First-principles data

crystal, space group, case, functional, result, observed
Sn2GeSTe2, P3m1, "(11-20) surface, 8.4 Å film", HSE06, E_vac − E_VBM 4.87 eV, -
WS2, P63/mmc, "sheet, 1 layer", LDA, CBM depth below vacuum 4.04 eV, "WS2 (R3m): electron affinity 3.62 eV (film, 1 layer, inverse photoemission with UPS)"